Calculated properties

According to PET-OMat-S (machine-learned potential), rutile germanium dioxide (#136) (+1.5% strain along [110], no Poisson relaxation) has a lowest zone-center optical phonon frequency (negative if imaginary) of 109.9 cm-1.
According to PBEsol, hexagonal manganese telluride (alternating spin-up and spin-down (10$\bar{1}$0) planes) has a magnetic moment of 0.0 Bohr magnetons per atom.
According to HSE06@PBE, Hf$_{3}$Si$_{3}$N$_{8}$ (#146) has a calculated smallest direct gap of 4.084 eV.
According to PBE0@PBE, WMoO$_{6}$ (#99) (at a pressure of 6 GPa) has a calculated E$_{gap}$ of 2.4 eV.
According to r2SCAN, HfSiO4 (P312) (remark: doubtful: it includes the strain energy of another functional's geometry) has a formation energy of -3.3 eV per atom. As measured, HfSiO4 (hafnon (zircon structure), I41/amd) has a formation enthalpy of -2050.6 kJ/mol (298 K, drop solution calorimetry).
According to MACE-MPA-0 (machine-learned potential), lithium thiogallate (LiGaS$_{2}$) (#160) (remark: without LO-TO splitting) has a highest optical phonon frequency at Γ of 410 cm-1.
According to r2SCAN, Hf2Ti6CN3 (C2/m) (-4.5% uniaxial strain along [100]) has an a-axis lattice constant of 9.682 Å, a b of 6.254 Å, a c-axis lattice parameter of 5.187 Å, a mass density of 7.388 g/cm^3, an average nearest-neighbor distance of 2.103 Å and a shortest Ti nearest-neighbour distance of 2.082 Å.
At the PBEsol level, YTaO4 (P-4m2) shows a V/N of 11 Å³/atom. As measured, YTaO4 (P2/c) has a volume of 12.25 Å³/atom (diffraction).
At the PBE level, Be$_{2}$Ta (#227) (remark: without LO-TO splitting) shows a highest optical phonon frequency at Γ of 631 cm-1.
At the PBEsol level, InVO3 (R3c) (-3.6% uniaxial strain along [0001], other dimensions held) (remark: doubtful) shows a strain energy of 8.677 meV/atom.
According to GFN1-xTB (tight binding), wurtzite indium nitride has an arithmetic mean of the Voigt and Reuss shear moduli of 28.53 GPa, a VRH-averaged elastic modulus E of 76.16 GPa, a stiffness matrix element C11 of 118.7 GPa, a stiffness matrix element C12 of 57.05 GPa, a stiffness matrix element C13 of 52.34 GPa and a stiffness matrix element C33 of 131.1 GPa. In experiments on InN (P63mc), the C12 is 104 GPa (wurtzite, 300 K). In experiments on InN (P63mc), the C11 is 225 GPa (film, grazing-incidence inelastic x-ray scattering), the C13 is 108 GPa (film, grazing-incidence inelastic x-ray scattering) and the C33 is 265 GPa (film, grazing-incidence inelastic x-ray scattering).
According to PET-OMAD-S+D3(BJ) (machine-learned potential), SnSi$_{4}$C$_{5}$ (#156) has a B$_{0}$ of 199 GPa.